| Crystal | Space group | Case | measured | Functional | Remark | Result |
|---|---|---|---|---|---|---|
| monoclinic InSe | - | - | InSe (hexagonal): band gap = 1.32 eV (30 K) | rev-vdW-DF2 | doubtful: two programs disagree under rev-vdW-DF2 | calculated band gap 0.68 eV |
| cesium aluminum silicide (CsAlSi) | P-6m2, no. 187 | - | - | DFT-HSE06 | - | calculated band gap 0.54 eV |
| Ti | P6/mmm, no. 191 | uniaxial strain ε = +2.4% along [1-100] | - | AM05 | doubtful: the average over energy may be far from the value at the Fermi level itself, and can even change the other way | density of states within about 0.2 eV of the Fermi level 1.018 states/eV per atom |
| Hf2S3Se3Sn | R3, no. 146 | - | - | DFT-HSE06 | - | mean electron effective mass 0.53 electron masses |
| HfNH | F-43m | - | - | DFT-r2SCAN | without LO-TO splitting | highest zone-center phonon frequency 1205 cm⁻¹ |
| AlAs3Ga4P2 | R3m, no. 160 | - | - | DFT-PBEsol | without LO-TO splitting | highest zone-center phonon frequency 414 cm⁻¹ |
| Cd3HgS2Se2 | R3m | +1.12% shear strain between [0001] and [11-20] | - | Stillinger-Weber (force field) | - | energy relative to the unstrained cell 0.300 meV/atom; shear stress 0.325 GPa |
| B2NP | P-4m2, no. 115 | - | - | DFT-PBEsol | without LO-TO splitting | highest zone-center phonon frequency 974 cm⁻¹ |
| copper indium gallium sulfide (Cu2InGaS4) | I-42m, no. 121 | - | - | DFT-PBEsol | - | shear modulus (Hill average) 31.50 GPa; Young's modulus (Hill average) 83.82 GPa; elastic constant C11 108.4 GPa; elastic constant C12 72.19 GPa; elastic constant C13 68.47 GPa; elastic constant C33 106.2 GPa |
| YAg2Zn2 intermetallic | I4/mmm, no. 139 | - | - | DFT-HSE06 | without LO-TO splitting | highest zone-center phonon frequency 223 cm⁻¹ |
| rubidium cesium mercury phosphide (Rb2Cs2HgP2) | R-3m, no. 166 | - | - | DFT-PBEsol | doubtful | static dielectric constant 9.1 |
| RuAgBi2O6 | R3 | - | - | WC | doubtful: it includes the strain energy of another functional's geometry | formation energy -0.94 eV per atom |
| inverse Heusler CoGeTi2 | - | - | - | DFT-r2SCAN | - | Poisson's ratio (Hill average) 0.316; longitudinal speed of sound in a polycrystal 5.962 km/s; transverse speed of sound in a polycrystal 3.091 km/s; elastic Debye temperature 427.7 K |
| Cu2InGaTe4 | I-4 | +1.5% biaxial strain in the (110) plane | - | DFT-r2SCAN | - | lowest optical phonon at the zone centre (negative if imaginary) 55.90 cm⁻¹ |
| As2GeO8Sr | C2/m, no. 12 | - | - | DFT-HSE06 | - | calculated smallest direct gap 5.093 eV |
| Bi4Cl3IS4 | P3m1, no. 156 | - | - | rVV10 | - | elastic constant C44 8.47 GPa; highest zone-centre vibration of the computed cell 247.9 cm⁻¹; energy of mixing from BiSCl and BiSI in the P3m1 structure 6.225 meV/atom; Poisson's ratio (Hill average) 0.284 |
| Ta3Ti3CN2 | P3m1 | - | - | DFT-HSE06 | - | formation energy -1.10 eV per atom |
| AsGaIn3P3 | Cm, no. 8 | - | - | DFT-HSE06 | - | volume 24.9 Å³ per atom |
| barium magnesium sulfide (BaMgS2) | Pmmn, no. 59 | - | - | DFT-r2SCAN | - | volume 25.5 Å³ per atom |
| BFe6GeSi | P-6, no. 174 | - | - | MACE-MPA-0 (machine-learned potential) | - | bulk modulus 183 GPa |
| Ir3Rh3TaV2Zn3 | Imm2, no. 44 | - | - | MACE-MPA-0 (machine-learned potential) | - | transverse speed of sound in a polycrystal 2.557 km/s; elastic Debye temperature 352.7 K |
| AgAl2AsSe2 | I-4m2, no. 119 | - | - | DFT-PBEsol | - | formation energy -0.50 eV per atom |
| Se2Te | R-3m, no. 166 | - | - | HSE06+D3(BJ) | - | calculated smallest direct gap 0.408 eV |
| V2Fe | P-3m1 | at 2.5 GPa | - | DFT-PBEsol | - | volume 11.6 Å³ per atom |
| B3InP3Sb | R3m, no. 160 | - | - | PET-OMAD-S (machine-learned potential) | - | bulk modulus 104 GPa |
| rutile HfO2 | - | - | HfO2 (P21/c): volume = 11.53 Å³/atom (diffraction) | DFT-r2SCAN | - | volume 12.6 Å³ per atom |
| Sc2PbTiO6 | R3 | - | - | DD-r²SCANH | - | calculated smallest direct gap 4.447 eV |
| In2S2Se | Imm2, no. 44 | - | - | DFT (LDA) | - | volume 25.3 Å³ per atom |
| TiTaNb2Ge2 | P4mm | - | - | SevenNet-0 (machine-learned potential) | doubtful: the cell is unstable against strain in DFT | shear modulus (Hill average) 42.91 GPa; Young's modulus (Hill average) 119.6 GPa; elastic constant C11 206.8 GPa; elastic constant C12 186.6 GPa; elastic constant C13 146.2 GPa; elastic constant C33 325.7 GPa |
| barium strontium calcium telluride (Ba2SrCaTe4) | I4/mmm, no. 139 | - | - | DFT-r2SCAN | - | hole mass (harmonic mean over directions) 0.397 m_e; highest zone-centre vibration of the computed cell 129.4 cm⁻¹; energy of mixing from BaSrTe2 and BaCaTe2 in the P4/mmm structure -0.574 meV/atom |
| Ba2SnI6 | C2/m | - | - | optB86b-vdW | doubtful: it includes the strain energy of another functional's geometry | formation energy -1.71 eV per atom |
| Zr6PtCu intermetallic | Pm-3, no. 200 | - | - | DFT-r2SCAN | doubtful | resistivity at 300 K 113.7 μΩ cm |